Simulation summary

Crystal  Symmetry  System  observed  Functional  Result
SiC: 4H-SiC with 2 C added, structure 3cbb56  -  -  -  Ours   (PBEsol)  energy from the start -4.97 eV
Rb3Sr2Al10Ge2  I4/mmm, tetragonal  -  -  r2SCAN+rVV10  volume 29 Å³ per atom
10-µm-thick diamond-cubic carbon drift layer doped at 7×10¹⁵ cm⁻³  -  -  -  PBEsol  energy above the binaries 0.0 meV per atom
YBiO2Br2  P21/m, monoclinic  -  -  r2SCAN+rVV10  hole self-trapping energy 0.23 eV; depth of the self-trapped hole's level 1.46 eV
NaCuO2 (sodium cuprate(III))  C2/m, monoclinic  -  volume 11.45 Å³/atom (diffraction)  PBEsol  volume 12 Å³ per atom
SbO(AsO4)  Pnma, orthorhombic  -  -  r2SCAN+rVV10  magnetic moment 0.0 μB per atom
Be2Al3As3I4  C2  -  -  HSE06+D3  computed band gap 2.5 eV
ZnMo2S7  P-421m  -  -  HSE06  computed band gap 1.9 eV
SiO(SO4)  C2/c, monoclinic  -  -  r2SCAN  volume 10 Å³ per atom
(1 0 0)-oriented TbNi4In surface  F-43m, cubic  -  -  the study of adsorption in BEEF-vdW (on RPBE's structures)  spread of the adsorption energy of O over BEEF-vdW's ensemble 0.15 eV
1T-silicon ditelluride  -  -  -  r2SCAN+D4  formation energy 0.0 eV per atom
B2 PdBe  Pm-3m  (100) surface  -  PBE  work function 4.5 eV
HgSb2F12  R-3  -  -  r2SCAN+rVV10  magnetic moment 0.0 μB per atom
BaCuSb  P63/mmc, hexagonal  -  -  r2SCAN+rVV10  density 6.22 g/cm³; energy above competing phases -22 meV/atom; cohesive energy 3.89 eV/atom
ThCo3  C2/m  interstitial H  -  r2SCAN  binding energy of one added H atom 0.23 eV; volume that one added H atom takes up 2.5 Å³; change of the cell's net moment with one H atom added 0.32 μB
Sc4O4SeS  P2/m, monoclinic  -  -  HSE06  computed least direct gap 3.35 eV